Calculated properties

Formula, Symmetry, System, Functional, Remark, Mean atomic volume [Å³ per atom], observed
matlockite-type BaFCl, "P4/nmm, tetragonal", at 4.5 GPa, PBE, -, 22.1, BaFCl (P4/nmm) at ambient pressure: volume = 23.25 Å³/atom (diffraction)
SnCdO2, "P4mm, tetragonal", -, rev-vdW-DF2, -, 17.4, -
Cd4MgO5, "R3m, rhombohedral", -, PBE, -, 16.1, -
PbInMg10, "P-62m, hexagonal", -, PBEsol, -, 22.9, -
SnSi3C2Ge2, "Cm, monoclinic", -, GFN1-xTB (tight binding), -, 16.0, -
hexagonal WC, "P-6m2, hexagonal", -, PBEsol, -, 10.3, "volume = 10.38 Å³/atom (300 K, diffraction)"
TiHfPbCaO6, "Pm, monoclinic", -, r2SCAN, doubtful: the cell's symmetry or starting geometry may have kept it from a lower structure, 13.1, -
AgBiO2, R-3m, -, r2SCAN, -, 18.4, -
MgAu2, "I4/mmm, tetragonal", -, PBEsol, -, 17.2, -
Ba2LiNaAs2, "P-62m, hexagonal", +1.5% biaxial strain in the (10-10) plane, PBE, -, 30.0, -
Al2PCl, "R-3m, rhombohedral", -, PBEsol, -, 18.9, -
SnNbHfO6, "Imm2, orthorhombic", -, PBE, -, 11.0, -
zinc blende SnGe, -, -, LDA, -, 27.8, -
Cr2NbMoN4, P3m1, +0.5% biaxial strain in the (0001) plane, PET-OMat-S (machine-learned potential), -, 9.5, -
alpha-quartz-type CO2, -, at 9 GPa, LDA, -, 6.7, "CO2 (Pa-3) at ambient pressure: volume = 14.82 Å³/atom (150 K, diffraction)"
Ti4MgO8, "R-3m, rhombohedral", +1.5% biaxial strain in the (0001) plane, GFN1-xTB (tight binding), -, 10.1, -
MnCoCS, "Pmn21, orthorhombic", -, PBEsol, -, 10.6, -
Zn2CdMgO4, "Pm, monoclinic", -, PBEsol, -, 12.9, -
MgSnO2, "P4mm, tetragonal", -, LDA, -, 16.9, -
NiPdGe2, "P21/m, monoclinic", -, LDA, -, 14.3, -
Lu2MgO4, "I4/mmm, tetragonal", -, PBE, -, 11.9, -
NbTaAl2S8, "C2, monoclinic", -3% biaxial strain in the (001) plane, PBEsol, -, 23.7, -
L12 TiPd3, Pm-3m, -, PBE, -, 15.1, volume = 13.94 Å³/atom (diffraction)
CuCo2Ti, "P3m1, trigonal", -, EAM (force field), -, 13.0, -